Crystal; Space group; System; Theory; Remark; Volume [Å³ per atom]; experimental value
BaCaRuAlO6; #216; -; SevenNet-l3i5 (machine-learned potential); not the ground state; 12; -
ZnS; #221; -; rSCAN; -; 16; ZnS (16-layer polytype, P63mc): volume 19.78 Å³/atom (diffraction)
NaRhF6; #148; -0.5% biaxial strain in the (0001) plane; r2SCAN; doubtful: the cell may not be fully relaxed; 14; -
Ta3Cr5; #65; -; PBEsol; -; 14; -
ZnAl4P4S; #160; -; PBEsol; -; 20; -
Hg2SeTe; I212121; -; MACE-MPA-0 (machine-learned potential); -; 34; -
Sn2Te; #12; -; PBEsol; -; 30; -
Be2HgSe3; Cc; -; PET-OMAD-S+D3(BJ) (machine-learned potential); -; 19; -
Mo3Ru3AgAl; #25; -; r²SCAN+SOC; -; 15; -
In3B2As5; #44; +3% biaxial strain in the (100) plane; GAM; -; 24; -
Zr2MoC2; #127; -; SG4; -; 13; -
MnNi12Ag3; #123; -; PBEsol; -; 12; -
ZrNbFe2Ir2Ga2; P-4m2; -; MACE-MPA-0 (machine-learned potential); -; 15; -
Bi2PS; #166; -; r2SCAN; -; 25; -
ordered BaHf0.5Zr0.5F6; #21; +1.5% biaxial strain in the (100) plane; CHGNet 0.3.0 (machine-learned potential); -; 16; -
CrPt4AuP; #123; -; PBEsol; -; 15; -
Rh3Cu2; #166; -; PBEsol; -; 13; -
Cu3CS4; #121; +1% uniaxial strain along [001]; PBEsol; -; 15; -
L12 TiCo3; #221; -; PET-OMat-S (machine-learned potential); -; 11; volume 11.80 Å³/atom (diffraction)
Cd4OS3; #31; +3% uniaxial strain along [100]; PBEsol; -; 22; -
ordered Pb2CdTe0.5S0.5Se2; #5; -; PBEsol; -; 27; -
C6N12O16; P21/c; at 2 GPa; PET-OMAD-S+D3(BJ) (machine-learned potential); -; 11; C6N12O16 (P21/c) at ambient pressure: volume 12.14 Å³/atom (298 K, diffraction)
ZrGe4SiN8; #82; -; PBEsol; -; 12; -
TiAgCo2; P4/mmm; -; r2SCAN; doubtful; 13; -
TiMoTaC3; #156; at 12 GPa; r2SCAN; -; 10; -
dolomite-type Mg0.5Cd0.5CO3; #148; -4.5% uniaxial strain along [11-20]; PBEsol; -; 10; unstrained Mg0.5Cd0.5CO3 (R-3): volume 10.30 Å³/atom (diffraction)
In5N2Sb3; #44; at 1 GPa; PET-OMat-S (machine-learned potential); -; 24; -
RhCo2Ru2Al5; #123; -; PBEsol; -; 12; -
cubic Laves phase YCo2; Fd-3m; -; LDA; doubtful; 14; volume 15.65 Å³/atom (diffraction)
Mo3GaC2; #194; -; HISS; -; 12; -
C3H5N3O4; #9; -; rVV10; -; 9; volume 9.47 Å³/atom (173 K, diffraction)
Sr3N2; #12; -; PBEsol; -; 21; -